formula  symmetry  case  functional  remark  highest phonon wavenumber at q = 0 (without LO–TO splitting) [cm⁻¹]  experiment
Ru4Ge3C  R3  +1% uniaxial strain along [0001]  PET-OMat-S (machine-learned potential)  without LO-TO splitting  544  -
Bi₂ScTiO₆  I4/m  -  MACE-MPA-0 (machine-learned potential)  without LO-TO splitting  631  -
GaAlSb₂  R3m  +2.4% biaxial strain in the (0001) plane  PBEsol  without LO-TO splitting  311  -
CuAu-ordered InGaSb₂  P-4m2  -2% uniaxial strain along [110]  PBEsol  without LO-TO splitting  204  -
Ba₃LaBi₂  Immm  -  PBEsol  without LO-TO splitting  95  -
gamma-CuCl  -  +0.75% biaxial strain in the (110) plane  CHGNet 0.3.0+D3(BJ) (machine-learned potential)  without LO-TO splitting  184  unstrained CuCl (F-43m): highest zone-centre phonon = 173 cm⁻¹ (single crystal, 80 K, Raman)
Ti₂NbVSi₄  Pmmm  -  PET-MAD-S 1.6 (machine-learned potential)  without LO-TO splitting  421  -
Mn₂SSe  R-3m  +4.5% biaxial strain in the (0001) plane  PBEsol  without LO-TO splitting  232  -
Ti₂TaVC₄  C2/m  -  GFN1-xTB (tight binding)  without LO-TO splitting  754  -
Al2SeS  -  sheet  PET-OMAD-S (machine-learned potential)  without LO-TO splitting  469  -
trigonal Te  P3221  -  AM05  without LO-TO splitting  130  highest zone-centre phonon = 142 cm⁻¹ (crystalline tellurium, Raman scattering)
cubic double perovskite Ba₂YNbO₆  -  +2% biaxial strain in the (111) plane, other dimensions held  PBEsol  without LO-TO splitting  762  unstrained Ba2YNbO6 (Fm-3m): highest zone-centre phonon = 806 cm⁻¹ (powder, Raman)